First-principles data

When hexagonal SbTaS<sub>4</sub> (P-6m2, no. 187) is calculated with rVV10, the volumetric mass density is 5.466 g/cm3, the mean NN distance is 2.602 Å, the unit-cell edge length a is 3.485 Å, the cell length c is 12.45 Å and the ⟨d⟩ from the Ta site to its 6 NNs is 2.532 Å.

When TaPtS4 (P2/m) is calculated with PBE+D3(BJ), the unit-cell edge length a is 5.484 Å, the unit cell dimension b is 3.499 Å, the cell length c is 5.977 Å, the volumetric mass density is 7.302 g/cm3, the mean NN distance is 2.428 Å and the cell angle beta (conventional cell) is 90.50 deg.

We ran DFT-PBE on cubic TiSnBa<sub>2</sub>O<sub>6</sub> (Fm-3m, no. 225) (+2% equibiaxial strain in (001), other strain components zero) and found that its strain energy per atom is 10.79 meV atom⁻¹ and its mean in-plane stress σ<sub>∥</sub> (positive = tensile) is 6.254 GPa.

When orthorhombic Al<sub>3</sub>P<sub>2</sub>As (C222, no. 21) ((001) plane strained biaxially by +0.8%) is calculated with DFT-PBEsol, the atomic volume is 21 Å³/atom.

We ran PET-OMat-S (machine-learned potential) on hexagonal NbTa<sub>2</sub>N<sub>3</sub> (P-6, no. 174) and found that its formation enthalpy is -1.1 eV/atom.

We ran DFT (LDA) on trigonal AlGaAs<sub>2</sub> (P3m1, no. 156) and found that its theoretical band gap is 0.4 eV.

We ran DFT-PBEsol on rhombohedral Ni<sub>4</sub>PtFe<sub>3</sub> (R-3m, no. 166) and found that its formation enthalpy is -0.1 eV/atom.

When beta-Si3N4 (P63/m) (+1.5% biaxial strain in the (0001) plane) is calculated with DFT-PBE, the strain perpendicular to the (0001) plane is -0.547 %.

We ran LAK on orthorhombic W<sub>3</sub>C (Pnma, no. 62) (-2.4% equibiaxial strain in (010), other strain components zero) and found that its average DOS within approximately ±0.4 eV of the Fermi level is 0.352 states/eV per atom.

When orthorhombic IrCaS<sub>2</sub>O (Cmcm, no. 63) (at a pressure of 5 GPa) is calculated with DFT-PBE, the atomic volume is 16 Å³/atom.

We ran PET-MAD-S 1.6 (machine-learned potential) on rhombohedral InBN<sub>2</sub> (R-3m, no. 166) and found that its lowest zone-center optical phonon frequency (negative if imaginary) is -549.2 cm⁻¹.

When a sheet of MnBiSbTe4 is calculated with SCAN, the ionization energy is 4.8 eV.

We ran DFT-PBEsol on FeMnPtNi (Pmmm) (remark: not the ground state) and found that its average DOS within approximately ±0.2 eV of the Fermi level is 1.153 states/eV per atom, its average electron speed at the Fermi level is 2.820 10⁵ m/s, its spin polarization near the Fermi level is 28.67 % and its maximum spin magnetic moment on a single atom is 2.553 μ_B.

We ran DFT-PBEsol on a two-dimensional (2D) nanosheet of WSe<sub>2</sub> and found that its ionization energy is 5.1 eV.

As measured, ZrBaO3 (Pm-3m) has a shear modulus of 97.2 GPa (polycrystal, 96% dense, 298 K) and a Young's modulus of 240.5 GPa (polycrystal, 96% dense, 298 K). We ran DFT-PBEsol on cubic ZrBaO<sub>3</sub> and found that its polycrystalline shear modulus in the Voigt-Reuss-Hill approximation is 98.98 GPa, its isotropic Young's modulus in the Voigt–Reuss–Hill (VRH) scheme is 246.9 GPa, its C11 is 322.5 GPa, its C12 is 83.15 GPa and its C44 is 87.16 GPa.

When unstrained SnSe2 (CdI2 type, P-3m1) is measured, the smallest direct gap is 1.62 eV (single crystal, 300 K, forbidden direct transitions, optical absorption edge). We ran GW (G0W0 from PBE) on 1T-SnSe<sub>2</sub> (P-3m1, no. 164) ((0001) plane strained biaxially by +1.5%) and found that its theoretical minimum direct band gap is 0.861 eV.

We ran MACE-MPA-0 (machine-learned potential) on K2PtF4 (I4/mmm) and found that its K<sub>0</sub> is 37 GPa.

When hexagonal WTaS<sub>4</sub> (P-6m2, no. 187) ((0001) plane strained biaxially by +1.5%) is calculated with r²SCAN+D3(BJ), the atomic volume is 19 Å³/atom.

We ran DFT-PBEsol on orthorhombic Fe<sub>5</sub>Mn<sub>3</sub> (Cmm2, no. 35) (at a pressure of 9 GPa) and found that its maximum first-shell Fe–neighbour separation r<sub>max</sub> is 2.401 Å and its volumetric strain is -3.492 %.

When orthorhombic VZr<sub>2</sub>HfN<sub>4</sub> (Pmm2, no. 25) (ferromagnetic (001) planes stacked antiferromagnetically) is calculated with DFT-PBE, the average DOS within approximately ±0.4 eV of the Fermi level is 0.424 states/eV per atom, the maximum spin magnetic moment on a single atom is 1.408 μ_B and the total energy referenced to the ferromagnetically initialised calculation is -14.87 meV per V atom.

We ran HSE06@PBE on trigonal ZrLi<sub>2</sub>N<sub>2</sub> (P-3m1, no. 164) and found that its theoretical band gap is 3.0 eV.

We ran DFT-PBEsol on trigonal ZnBeSeTe (P3m1, no. 156) and found that its atomic volume is 22 Å³/atom.

We ran DFT-PBEsol on monoclinic GaIn<sub>3</sub>P<sub>4</sub> (Cm, no. 8) and found that its reciprocal of the direction-averaged inverse hole effective mass is 0.134 m0.

We ran rev-vdW-DF2 on trigonal Al<sub>4</sub>Ga<sub>2</sub>NAs<sub>5</sub> (P3m1, no. 156) and found that its theoretical band gap is 0.0 eV.